Calculated properties

compound & symmetry & case & expt. & functional & V/N [Å3/atom] \\
\hline
monoclinic MgCdV₂O₇ & C2 & - & - & PET-OMAD-S (machine-learned potential) & 13.0 \\
HfV2N & P4/nmm & - & - & HSE06 & 12.6 \\
tetragonal HfRu₂In & P4/mmm & - & - & PET-OMat-S (machine-learned potential) & 16.8 \\
Ge3Si2C3 & Fmm2 & - & - & GGA-PBEsol & 13.3 \\
InAl3N2Sb2 & Cm & - & - & r²SCAN & 20.3 \\
trigonal AlB₂P₃ & P3m1 & under 12 GPa & - & PBE0-1/3 & 13.1 \\
Sr2Mg4Pt2SnPb & Amm2 & - & - & PET-MAD-S 1.6 (machine-learned potential) & 24.9 \\
GaSb (gallium(III) antimonide) & - & under 1 GPa & - & r2SCAN+D4 & 28.0 \\
orthorhombic HfTi₂V₆Mn₃ & Immm & - & - & HSEsol & 13.1 \\
rhombohedral PbMoF₆ & R3̄ & - & - & HSE06 & 20.8 \\
orthorhombic CdSnSTe & Pmm2 & - & - & MS0 & 27.8 \\
SC16 gallium monoarsenide & Pa3̄ & uniaxial [001] strain of +2% & unstrained GaAs (F-43m): volume = 22.59 Å³/atom (diffraction) & GGA-PBEsol & 21.0 \\
hexagonal AgCuAl₂O₄ & P6̄m2 & -3.6% biaxial strain parallel to (0001) & - & r²SCAN & 9.8 \\
monoclinic Rb₂SiF₂Cl₄ & C2/m & - & - & GGA-PBEsol & 24.6 \\
B19 VPt & Pmma & - & VPt (P4/mmm): volume = 14.08 Å³/atom (diffraction) & rVV10 & 14.5 \\
C11b Ti₂Pd & - & uniaxial [100] strain of -2.25% & unstrained Ti2Pd (I4/mmm): volume = 16.00 Å³/atom (diffraction) & HSE06 & 15.8 \\
SrAuSn & P63/mmc & - & SrAuSn (Pnma): volume = 25.91 Å³/atom (diffraction) & OFR2 & 27.2 \\
cubic Ni₄N (tetranickel nitride) & Pm3̄m & -0.8% biaxial strain parallel to (001) & - & OFR2 & 9.9 \\
WV2C2 & R-3m & - & - & SG4 & 10.6 \\
trigonal CsInBiH & P3m1 & - & - & r²SCAN & 33.7 \\
ω-titanium & - & uniaxial [0001] strain of +0.75% & unstrained Ti (P63/mmc): volume = 17.66 Å³/atom (diffraction) & SCAN & 17.0 \\
Si (elemental silicon) & - & - & volume = 20.02 Å³/atom (diffraction) & PET-OMAD-S (machine-learned potential) & 20.1 \\
trigonal HfMoSi₂C₄ & P3m1 & +2% biaxial strain parallel to (0001) & - & HSE06 & 12.6 \\
tetragonal BaLu₂As₂ & I4/mmm & - & - & OFR2 & 28.2 \\